Computed values

We ran PBEsol on NbSiC2 in P3m1 (P3m1 order with 12% unlike pairs) and found that its formation energy is -0.02 eV/atom.

We ran PBEsol on Cd2STe in R-3m (remark: doubtful: it includes the strain energy of another functional's geometry) and found that its formation energy is -0.34 eV/atom.

We ran rev-vdW-DF2 on ReSeS in P-3m1 and found that its formation energy is -0.23 eV/atom.

When Li8SrMgB4O12 in P2/m is calculated with PBE+D3(BJ) (remark: doubtful: it includes the strain energy of another functional's geometry), the formation energy is -2.48 eV/atom.

We ran PBE on WMo3N4 in Fmm2 (remark: doubtful: it includes the strain energy of another functional's geometry) and found that its formation energy is -0.47 eV/atom.

Measurements on PbTiO3 (P4mm) find a formation enthalpy of -1194 kJ/mol (298 K, Kubaschewski's thermochemical tables). We ran r²SCAN on PbTiO3 in R3m (remark: doubtful: it includes the strain energy of another functional's geometry) and found that its formation energy is -2.59 eV/atom.

When MoZrN2 in P-6m2 is calculated with PBEsol, the formation energy is -1.06 eV/atom.

We ran PBE+rVV10L on ordered Sn0.125Si0.375Ge0.5 in Cm (remark: doubtful: it includes the strain energy of another functional's geometry) and found that its formation energy is 0.08 eV/atom.

We ran SevenNet-l3i5 (machine-learned potential) on Ba3HfTi2O9 in Amm2 and found that its formation energy is -3.18 eV/atom.

When ordered ZnS0.625Se0.375 in P3m1 is calculated with PBE, the formation energy is -0.76 eV/atom.

We ran PBEsol on TaHf2N3 in P-6m2 and found that its formation energy is -1.47 eV/atom.

We ran PW91 on Zn7GeO8 in Cm (remark: doubtful: it includes the strain energy of another functional's geometry) and found that its formation energy is -1.26 eV/atom.

When CsKGe2Br6 in Pm is calculated with LDA (remark: doubtful: it includes the strain energy of another functional's geometry), the formation energy is -1.29 eV/atom.

We ran r²SCAN on InGaO3 II (remark: doubtful: it includes the strain energy of another functional's geometry) and found that its formation energy is -2.00 eV/atom.

When lithium metathioborate (LiBS2) in R3m is calculated with PBE, the formation energy is -0.54 eV/atom.

When Sr2RuPbO6 in P4/mmm is calculated with MACE-MPA-0 (machine-learned potential), the formation energy is -1.79 eV/atom.